{"compound": "h-boron nitride", "space_group": "P63/mmc, #194", "system": "-1% axial strain in the [11-20] direction", "method": "rev-vdW-DF2", "mean transverse normal strain [%]": 0.070}
{"compound": "PbSiO3", "space_group": "Pm-3m", "experiment": "PbSiO3 (amorphous): Young's modulus 44.08 GPa", "method": "vdW-DF2", "G_H [GPa]": 102.4, "VRH Young's modulus [GPa]": 258.0, "stiffness matrix element C11 [GPa]": 231.4, "stiffness matrix element C12 [GPa]": 152.0, "stiffness matrix element C44 [GPa]": 189.2}
{"compound": "Li3PS4 (lithium tetrathiophosphate)", "space_group": "I-42m, #121", "system": "+1% axial strain in the [110] direction", "method": "PBEsol", "strain-induced change in total energy [meV per atom]": 0.156, "longitudinal stress in uniaxial tension (+) or compression (−) [GPa]": 0.260}
{"compound": "Ba2CaOsO6", "space_group": "Fm-3m", "system": "-1% biaxial strain in the (111) plane", "experiment": "unstrained Ba2CaOsO6 (B-site ordered cubic double perovskite, Fm-3m): a = 8.362 Å (powder, 280 K, Rietveld refinement)", "method": "PBEsol", "remark": "not the ground state", "lattice parameter a [Å]": 8.295, "density [g/cc]": 6.996, "mean nearest-neighbour (NN) spacing [Å]": 2.150, "shortest bond length from Ba to its first coordination sphere [Å]": 2.916, "longest Ba–X distance (X = first-shell neighbor) [Å]": 2.987, "strain perpendicular to the (111) plane [%]": 1.007}
{"compound": "alpha-cristobalite SiO2", "space_group": "P41212", "method": "rigid-ion Morse (force field)", "relative energy vs. the I4/mmm polymorph [meV per atom]": -39.54}
{"compound": "La2O6PbSn", "space_group": "R-3, #148", "method": "SevenNet-0 (machine-learned potential)", "remark": "without LO-TO splitting", "top zone-centre optical mode [cm^-1]": 567}
{"compound": "MoSi4Ti2Zr", "space_group": "Pmmm, #47", "system": "cell parameters taken from HfZrTi2Si4", "method": "PBE", "density of electronic states g(E) within roughly 0.2 eV on either side of the Fermi level [states/eV per atom]": 0.589}
{"compound": "ordered Mg0.75Zn0.25O", "space_group": "Imm2, #44", "system": "-2% axial strain in the [100] direction", "method": "rSCAN", "directional harmonic mean hole mass ⟨1/m_h*⟩⁻¹ [m_e]": 2.064}
{"compound": "AgLaO2", "space_group": "R-3m, #166", "method": "r2SCAN", "cell volume per atom [Å³/atom]": 19.4}
{"compound": "ordered W0.5Mo0.5S2", "space_group": "P-3m1, #164", "system": "+1.5% isotropic strain within the (0001) plane", "experiment": "unstrained W0.5Mo0.5S2 (alloy, P63/mmc): band gap 1.4 eV (photoluminescence at ambient conditions)", "method": "GFN1-xTB (tight binding)", "calculated band gap [eV]": 0.43}
{"compound": "C12Eu2Ir5Y6", "space_group": "C2/m, #12", "method": "PBE+U", "cell volume per atom [Å³/atom]": 15.6}
{"compound": "InGaAlAs3", "space_group": "Imm2", "method": "r2SCAN", "heat of formation [eV per atom]": -0.48}
{"compound": "CdSSe3Zn3", "space_group": "R3m, #160", "system": "+2% axial strain in the [1-100] direction", "method": "revTPSS", "directional harmonic mean hole mass ⟨1/m_h*⟩⁻¹ [m_e]": 0.282}
{"compound": "CoFeNiPd", "space_group": "Pmmm, #47", "system": "-3% axial strain in the [010] direction", "experiment": "unstrained Fe0.25Co0.25Ni0.25Pd0.25 (alloy, Fm-3m): saturation moment per atom 1.458 μB (50 K, isothermal magnetization curve)", "method": "PBEsol", "magnetic moment [μ_B/atom]": 1.40}
{"compound": "MoTa6", "space_group": "C2/m, #12", "system": "+1% axial strain in the [010] direction", "method": "PBE", "density of electronic states g(E) within roughly 0.2 eV on either side of the Fermi level [states/eV per atom]": 1.088}
{"compound": "HfO2S2Ti", "space_group": "Cmmm, #65", "method": "MACE-MPA-0 (machine-learned potential)", "heat of formation [eV per atom]": -2.18}
{"compound": "ordered Hf0.5Ti0.5S2", "space_group": "P3m1, #156", "method": "r2SCAN+D3(BJ)", "density [g/cc]": 4.679, "mean nearest-neighbour (NN) spacing [Å]": 2.479, "lattice parameter a [Å]": 3.526, "c-axis lattice parameter [Å]": 11.69, "average of the 6 shortest interatomic distances from the Ti site [Å]": 2.446}
{"compound": "Al2Li3", "space_group": "R-3m, #166", "system": "+3.6% isotropic strain within the (11-20) plane", "method": "PBE", "density of electronic states g(E) within roughly 0.2 eV on either side of the Fermi level [states/eV per atom]": 0.202, "strain-induced change in total energy [meV per atom]": 11.73, "average in-plane stress (tensile positive) [GPa]": 3.134}
{"compound": "clausthalite (lead monoselenide)", "experiment": "smallest direct gap 0.29 eV (rocksalt, 300 K)", "method": "GW (G0W0 from PBE)", "calculated E_g (direct) [eV]": 0.442}
{"compound": "hcp Pt", "space_group": "P63/mmc", "method": "PW91", "density of electronic states g(E) within roughly 0.2 eV on either side of the Fermi level [states/eV per atom]": 1.925, "average Fermi velocity [10⁵ m/s]": 3.661}
{"compound": "Hf2YZr", "space_group": "Pmm2, #25", "system": "uniaxial [001] strain of +3.6%, laterally clamped", "method": "revPBE", "density of electronic states g(E) within roughly 0.2 eV on either side of the Fermi level [states/eV per atom]": 0.943, "average Fermi velocity [10⁵ m/s]": 2.608, "strain-induced change in total energy [meV per atom]": 12.09, "longitudinal stress in uniaxial tension (+) or compression (−) [GPa]": 4.146}
{"compound": "IrNiPt2Si4", "space_group": "Pm, #6", "method": "PBEsol", "lattice parameter a [Å]": 5.382, "lattice parameter b [Å]": 3.506, "c-axis lattice parameter [Å]": 5.927, "density [g/cc]": 11.19, "mean nearest-neighbour (NN) spacing [Å]": 2.377, "angle between the a and c axes of the conventional cell [degrees]": 90.05}
{"compound": "AlGa3In2N6", "space_group": "P31m, #157", "method": "PET-OMat-S+D3(BJ) (machine-learned potential)", "stiffness matrix element C44 [GPa]": 75.96, "VRH Poisson's ratio": 0.268, "estimated Vickers hardness (empirical correlation) [GPa]": 13.16, "aggregate compressional wave velocity V_P [km/s]": 6.754, "transverse wave speed c_T in a polycrystalline solid [km/s]": 3.801, "θ_D from the mean sound velocity [K]": 540.8}
{"compound": "MoS2 (moly disulfide)", "system": "ultrathin sheet, under an in-plane biaxial strain of -0.8%", "method": "HSE06@PBE", "calculated band gap [eV]": 2.42}